DFT (PBE) gives wurtzite AlSb in P63mc, hexagonal (under +3% shear between [11-20] and [0001]) (remark: without LO-TO splitting) a highest-frequency Γ mode without LO–TO splitting of 311 cm-1. In the lab, unstrained AlSb (F-43m) shows a highest zone-centre phonon of 319 cm⁻¹ (infrared reststrahlen reflectivity). DFT-LDA gives tetragonal La2AlRuO6 in P4/mmm, tetragonal a cell volume per atom of 11.2 Å3/atom. DFT (PBEsol) predicts that cubic Na3PS4 (+4.5% strain along the [111] axis, no transverse cell relaxation) has a computed band gap of 2.16 eV. In experiments on unstrained Na3PS4 (P-421c), the band gap is 4.05 eV (powder, UV-vis diffuse reflectance). DFT (PBEsol) gives orthorhombic PtSi ((100) in-plane biaxial strain of +2%) an electronic density of states near the Fermi level (within about 0.2 eV) of 0.239 states/eV per atom, a ΔE vs. the undeformed cell of 10.93 meV atom⁻¹ and an average in-plane stress (tensile positive) of 5.984 GPa.